| formula | space group | system | method | volume per atom [Å³/atom] | experimental value |
|---|---|---|---|---|---|
| rutile hafnium(IV) oxide | P4_2/mnm | -1.5% equibiaxial strain in (001) | PET-OMat-S (machine-learned potential) | 12 | unstrained HfO2 (P21/c): volume 11.53 Å³/atom (diffraction) |
| PdTi2GeSi2 | P4mm | under an applied pressure of 4 GPa | r²SCAN | 15 | - |